Computed values

Mn-Fe-Ni compound MnFe2Ni5 (space group C222), +2% (001) biaxial strain / PBEsol / unit-cell parameter a 5.021 Å / lattice parameter b 7.266 Å / c 4.896 Å / density 8.555 g/cm³ / average nearest-neighbor distance 2.431 Å / min. Mn–1NN distance 2.448 Å
4H-SiC (space group P63mc), started as P63mc (form 1) / PBEsol / unit-cell parameter a 3.078 Å / c 10.07 Å / density 3.223 g/cm³ / average nearest-neighbor distance 1.884 Å / shortest distance between silicon and a neighbouring atom 1.883 Å; vs experimental value: a = 3.073, c = 10.053 Å (4H, 300 K, X-ray diffraction), density 3.22 g/cm³ (4H, 298 K, from lattice parameters)
Cd2Zn2S3Se (space group P3m1), uniaxial strain ε = +2.4% along [1-100] / PBEsol / unit-cell parameter a 4.038 Å / c 13.19 Å / density 4.814 g/cm³ / average nearest-neighbor distance 2.408 Å / min. Zn–1NN distance 2.318 Å / longest Zn bond length in the first coordination shell 2.436 Å
AlB7N8 (space group Amm2) / PBE+D3(BJ) / unit-cell parameter a 2.565 Å / lattice parameter b 13.21 Å / c 9.044 Å / density 2.327 g/cm³ / average nearest-neighbor distance 1.464 Å
tantalum titanium carbide (Ta4Ti3C7) (space group Cm), -2% (001) biaxial strain / PBEsol / unit-cell parameter a 13.24 Å / lattice parameter b 3.045 Å / c 7.662 Å / density 10.99 g/cm³ / average nearest-neighbor distance 2.133 Å / min. C–1NN distance 2.100 Å
La2Y2Ni3O10 (space group I4/mmm) / PBE+U / unit-cell parameter a 3.819 Å / c 27.61 Å
SnZnSe2 (space group I4/mcm) / PBE / unit-cell parameter a 7.201 Å / c 7.088 Å / density 6.182 g/cm³ / average nearest-neighbor distance 2.913 Å
Ga5AlP2As4 (space group R3) / PBEsol / unit-cell parameter a 6.822 Å / c 19.48 Å / density 4.677 g/cm³ / average nearest-neighbor distance 2.397 Å / min. Ga–1NN distance 2.373 Å / longest Ga bond length in the first coordination shell 2.462 Å
Pb2Si3C5 (space group C2) / PBE / unit-cell parameter a 10.46 Å / lattice parameter b 4.751 Å / c 7.418 Å / density 7.021 g/cm³ / average nearest-neighbor distance 1.974 Å / cell angle beta (conventional cell) 134.2 degrees
NaNiO2 (space group P21/c), +3% biaxial strain in the (001) plane / PBEsol / unit-cell parameter a 5.565 Å / lattice parameter b 3.096 Å / c 4.955 Å / density 4.653 g/cm³ / average nearest-neighbor distance 1.998 Å / min. Na–1NN distance 2.292 Å; vs experimental value: unstrained NaNiO2 (monoclinic low-temperature form, C2/m): density 4.72 g/cm³
niobium tungsten molybdenum selenide (NbWMo2Se8) (space group P3m1), -3% (0001) biaxial strain / PBE+D3(BJ) / unit-cell parameter a 3.214 Å / c 25.68 Å / density 7.954 g/cm³ / average nearest-neighbor distance 2.529 Å / min. W–1NN distance 2.525 Å / longest W bond length in the first coordination shell 2.525 Å
barium yttrium manganese oxide (BaYMn2O5) (space group P4/nmm) / PBE+U / unit-cell parameter a 5.609 Å / c 7.758 Å; vs experimental value: a = 5.55, c = 7.655 Å (powder, X-ray diffraction)
TaWS3Se (space group P3m1), -2% (0001) biaxial strain / PBE+D3(BJ) / unit-cell parameter a 3.190 Å / c 12.30 Å / density 8.267 g/cm³ / average nearest-neighbor distance 2.444 Å / min. Ta–1NN distance 2.429 Å / longest Ta bond length in the first coordination shell 2.566 Å
Mo9PtNiCu (space group P4mm), +2.4% biaxial strain in the (001) plane / PBEsol / unit-cell parameter a 3.968 Å / c 11.17 Å / density 11.16 g/cm³ / average nearest-neighbor distance 2.702 Å / min. Cu–1NN distance 2.701 Å / longest Cu bond length in the first coordination shell 2.805 Å
niobium bismuth oxide (NbBi2O6) (space group Pbca), at 20 GPa / r²SCAN / unit-cell parameter a 5.271 Å / lattice parameter b 5.133 Å / c 15.33 Å / density 9.716 g/cm³ / average nearest-neighbor distance 2.060 Å / min. Bi–1NN distance 2.214 Å; vs experimental value: NbBi2O6 (Pbca): a = 5.426, b = 16.656, c = 5.428 Å (295 K, diffraction, on the paper's own axes)
Bi (bismuth) (space group P4/nmm) / PBE / unit-cell parameter a 4.636 Å / c 3.266 Å / density 9.888 g/cm³ / average nearest-neighbor distance 3.266 Å; vs experimental value: Bi (trigonal, R-3m): density 9.75 g/cm³ (298 K)
L12 Cu3Au (space group Pm-3m) / PBEsol / unit-cell parameter a 3.713 Å / density 12.57 g/cm³ / average nearest-neighbor distance 2.626 Å; vs experimental value: a = 3.743 Å (L1_2, 293 K)
LiAlO2 (lithium aluminate) (space group P4_12_12) / PBEsol / unit-cell parameter a 5.173 Å / c 6.265 Å / density 2.611 g/cm³ / average nearest-neighbor distance 1.807 Å / min. Li–1NN distance 1.942 Å / longest Li bond length in the first coordination shell 2.044 Å; vs experimental value: a = 5.169, c = 6.268 Å (γ, tetragonal), density 2.605 g/cm³ (γ)
Ag-Cd compound Ag3Cd (space group P6_3/mmc), uniaxial strain ε = -1.5% along [0001] / PBEsol / unit-cell parameter a 5.830 Å / c 4.682 Å / density 10.51 g/cm³ / average nearest-neighbor distance 2.879 Å / min. Cd–1NN distance 2.892 Å / longest Cd bond length in the first coordination shell 2.915 Å
Sc2CuS3Se (space group P-6m2), uniaxial strain ε = -1.5% along [11-20] / PBE+D3(BJ) / unit-cell parameter a 3.754 Å / c 12.06 Å / density 3.750 g/cm³ / average nearest-neighbor distance 2.424 Å / min. S–1NN distance 2.155 Å / longest S bond length in the first coordination shell 2.471 Å
Zn2SSe (space group P3m1), at 3 GPa / PBE / unit-cell parameter a 3.892 Å / c 12.77 Å / density 4.794 g/cm³ / average nearest-neighbor distance 2.366 Å / shortest distance between zinc and a neighbouring atom 2.326 Å
Cu-Ga-Sn compound Cu6GaSn (space group Pmm2), +1.6% (001) biaxial strain / PBEsol / unit-cell parameter a 4.308 Å / lattice parameter b 5.425 Å / c 4.499 Å / density 8.996 g/cm³ / average nearest-neighbor distance 2.571 Å / min. Sn–1NN distance 2.653 Å
calcium vanadium ruthenium oxide (Ca4V3RuO12) (space group I4/mmm) / PBE+U / unit-cell parameter a 7.734 Å / c 7.695 Å
hafnium niobium tungsten nitride (HfNb2WN4) (space group Pmm2), +1% (001) biaxial strain / PBEsol / unit-cell parameter a 2.986 Å / lattice parameter b 5.616 Å / c 5.076 Å / density 11.79 g/cm³ / average nearest-neighbor distance 2.177 Å / min. Nb–1NN distance 2.182 Å
indium gallium arsenide (In2GaAs3) (space group I-4m2), -0.8% (001) biaxial strain / PBE / unit-cell parameter a 4.234 Å / c 18.28 Å / density 5.309 g/cm³ / average nearest-neighbor distance 2.588 Å / min. In–1NN distance 2.647 Å / longest In bond length in the first coordination shell 2.653 Å
CuVSiO4 (space group Cmcm) / PBE+U / unit-cell parameter a 5.529 Å / lattice parameter b 8.528 Å / c 6.288 Å
Pb4Cd4S7Se (space group Cm), uniaxial strain ε = +2.4% along [001] / PBEsol / unit-cell parameter a 16.66 Å / lattice parameter b 8.719 Å / c 6.310 Å / density 5.733 g/cm³ / average nearest-neighbor distance 2.612 Å / min. Pb–1NN distance 2.774 Å
wurtzite magnesium sulfide / PBEsol / unit-cell parameter a 4.026 Å / c 6.418 Å / density 2.078 g/cm³ / average nearest-neighbor distance 2.444 Å / min. S–1NN distance 2.444 Å / longest S bond length in the first coordination shell 2.452 Å; vs experimental value: MgS (Fm-3m): density 2.66 g/cm³ (calculated from X-ray cell)
B2 TiRu / PBEsol / unit-cell parameter a 3.045 Å / density 8.763 g/cm³ / average nearest-neighbor distance 2.637 Å / min. Ti–1NN distance 2.637 Å / longest Ti bond length in the first coordination shell 2.637 Å; vs experimental value: a = 3.06 Å
nickel mercury silicide (Ni2HgSi) (space group P4/mmm), at 16 GPa / PBE / unit-cell parameter a 2.783 Å / c 6.395 Å / density 11.60 g/cm³ / average nearest-neighbor distance 2.442 Å / min. Ni–1NN distance 2.334 Å / longest Ni bond length in the first coordination shell 2.783 Å
lead tin oxide (PbSn2O3) (space group P4/nmm), uniaxial strain ε = -0.75% along [001] / rev-vdW-DF2 / unit-cell parameter a 3.902 Å / c 14.76 Å / density 7.282 g/cm³ / average nearest-neighbor distance 2.267 Å / min. O–1NN distance 2.257 Å / longest O bond length in the first coordination shell 2.314 Å
cesium gold manganese chloride (Cs2AuMnCl6) (space group P-3m1) / PBE / unit-cell parameter a 7.397 Å / c 6.370 Å / density 4.019 g/cm³ / average nearest-neighbor distance 2.755 Å